Task: estimate the DFT-PBEsol result for tetragonal MgSrO$_2$ [P4/mmm].
Answer: hole mass (harmonic mean over directions) 1.027 m_e, shear modulus (Hill average) 73.64 GPa, Young's modulus (Hill average) 181.2 GPa, elastic constant C11 202.9 GPa and elastic constant C12 71.56 GPa

Task: estimate the HSE06+D3 result for rhombohedral PtN$_2$O$_2$ [R$\bar{3}$m] ((0001) biaxial strain, ε = +4.5%).
Answer: volume 14.6 Å³/atom

Q: What does DFT-PBEsol give for orthorhombic ordered Mg$_{0.75}$Hg$_{0.25}$S [Cmmm]?
A: The lattice constant a is 7.431 Å, the lattice constant b is 10.58 Å, the lattice constant c is 3.731 Å, the density is 4.549 g/cm³ and the mean distance to the nearest neighbour is 2.603 Å.

Task: estimate the hybrid DFT (HSE06) result for monoclinic ZnMg$_3$Se$_3$Te [Pm] (same cell size and shape as Cd$_3$ZnSe$_3$Te).
Answer: calculated smallest direct gap 2.531 eV

Task: estimate the WC result for orthorhombic Ag$_2$RbKO$_4$ [Amm2] (under 5 GPa pressure).
Answer: calculated band gap 0.82 eV

Task: estimate the DFT-PBEsol result for orthorhombic Ir$_2$BaB$_2$ [Fddd].
Answer: phonon-limited resistivity at 300 K 33.8 μΩ cm

Task: estimate the DFT-PBEsol result for BeHg2Zn2Se5 [I-4m2].
Answer: elastic constant C13 52.17 GPa, elastic constant C33 86.21 GPa, elastic constant C44 31.95 GPa, Poisson's ratio (Hill average) 0.329, longitudinal speed of sound in a polycrystal 3.749 km/s and transverse speed of sound in a polycrystal 1.892 km/s

Task: estimate the DFT-PBEsol result for tetragonal Ga$_2$InP$_3$ [I$\bar{4}$m2].
Answer: calculated band gap 1.15 eV

Task: estimate the DFT-PBEsol result for TiGa2Al [I4/mmm].
Answer: bulk modulus 112 GPa

Task: estimate the HSE06+D3 result for triclinic NO$_2$ [P$\bar{1}$] (under 8 GPa pressure).
Answer: lattice constant a 3.660 Å, lattice constant b 3.615 Å, lattice constant c 4.725 Å, density 2.560 g/cm³, mean distance to the nearest neighbour 1.185 Å and shortest distance from O to its first shell of neighbours 1.184 Å
In the lab, NO2 (solid, Im-3) at ambient pressure shows a density of 1.979 g/cm³ (78 K).

Q: What does DFT-PBEsol give for cubic PdMoNbTa [F$\bar{4}$3m]?
A: The lowest optical phonon at the zone centre (negative if imaginary) is 133.6 cm⁻¹.

Q: What does PET-OMAD-S (machine-learned potential) give for rhombohedral AuBa$_2$N [R3m] (remark: without LO-TO splitting)?
A: The highest zone-center phonon frequency is 322 cm-1.

Task: estimate the DFT (r2SCAN) result for monoclinic SrBa$_5$SSe$_3$Te$_2$ [Cm].
Answer: static dielectric constant 12.8

Q: What does DFT (r2SCAN) give for orthorhombic Zn$_2$CdS$_2$Te [Imm2]?
A: The density is 4.974 g/cm³, the mean distance to the nearest neighbour is 2.445 Å, the lattice constant a is 4.058 Å, the lattice constant b is 4.120 Å, the lattice constant c is 17.37 Å and the mean distance from the Cd site to its 4 nearest neighbours is 2.662 Å.

Task: estimate the DFT (r2SCAN) result for Heusler Co2MnGa [Fm-3m] (-2% biaxial strain in the (111) plane).
Answer: calculated band gap 0.00 eV
Experiment gives unstrained Co2MnGa (L2_1 full Heusler, Fm-3m) a band gap of 0 eV (metallic, no gap).

Q: What does BEEF-vdW give for hexagonal GaIrV [P$\bar{6}$2m]?
A: The formation energy is -0.44 eV/atom.

Q: What does DFT-PBEsol give for tetragonal Ru$_2$Ir [I4/mmm] (same cell size and shape as IrPt$_2$)?
A: The calculated band gap is 0.00 eV.

Q: What does DFT-PBEsol give for orthorhombic MoRuCN [Amm2] (remark: without LO-TO splitting)?
A: The highest zone-center phonon frequency is 693 cm-1.

Task: estimate the hybrid DFT (HSE06) result for trigonal AlGa$_2$As$_3$ [P3m1].
Answer: lattice constant a 4.008 Å, lattice constant c 19.79 Å, density 4.717 g/cm³ and mean distance to the nearest neighbour 2.458 Å

Q: What does DFT-PBEsol give for hexagonal Al$_3$Mo [P6$_3$/mmc]?
A: The density of states within about 0.2 eV of the Fermi level is 0.718 states/eV per atom.

Q: What does DFT (r2SCAN) give for monoclinic Sn$_2$Au$_4$SrBa$_3$ [C2]?
A: The calculated band gap is 0.00 eV.

Task: estimate the PBEsol+D3(BJ) result for NaAg4Cl5 [I4/mmm].
Answer: formation energy -0.83 eV/atom

Q: What does SevenNet-l3i5 (machine-learned potential) give for trigonal GaCo$_2$Ge$_2$ [P$\bar{3}$m1] (remark: without LO-TO splitting)?
A: The highest zone-center phonon frequency is 288 cm-1.

Q: What does r2SCAN+D4 give for orthorhombic ordered Ga$_{0.8}$Al$_{0.2}$P [Imm2] (remark: doubtful)?
A: The mean electron effective mass is 0.34 m_e.

Task: estimate the hybrid DFT (HSE06) result for rhombohedral GaCoF$_6$ [R$\bar{3}$].
Answer: largest spin moment on one atom 3.345 μB

Q: What does DFT (r2SCAN) give for cubic ordered AlSb$_{0.75}$As$_{0.25}$ [P$\bar{4}$3m]?
A: The density is 4.105 g/cm³, the mean distance to the nearest neighbour is 2.570 Å, the lattice constant a is 6.053 Å, the mean distance from As to its 4 nearest neighbours is 2.518 Å and the mean distance from Sb to its 4 nearest neighbours is 2.657 Å.

Q: What does DFT (r2SCAN) give for tetragonal ZnCuPd [I4mm]?
A: The density of states within about 0.2 eV of the Fermi level is 0.330 states/eV per atom and the mean Fermi velocity is 7.633 10⁵ m/s.

Q: What does PET-OMAD-S (machine-learned potential) give for orthorhombic InTeS [Cmcm]?
A: The lowest optical phonon at the zone centre (negative if imaginary) is 41.39 cm⁻¹.

Task: estimate the DFT-PBEsol result for tetragonal Bi$_2$Mn$_2$Sr [I4/mmm] (under 0.5 GPa pressure) (remark: without LO-TO splitting).
Answer: highest zone-center phonon frequency 197 cm-1

Q: What does hybrid DFT (HSE06) give for Hf8Rh2AgAu [I4/mmm]?
A: The formation energy is -0.50 eV/atom.

Task: estimate the optB88-vdW result for tetragonal HgAg$_2$GeSe$_4$ [I$\bar{4}$2m] (same cell size and shape as K$_2$HgGeSe$_4$).
Answer: density of states within about 0.2 eV of the Fermi level 0.380 states/eV per atom

Q: What does optPBE-vdW give for cubic Ru$_2$La [Fd$\bar{3}$m] (same cell size and shape as LaCo$_2$)?
A: The lowest optical phonon at the zone centre (negative if imaginary) is 18.63 cm⁻¹.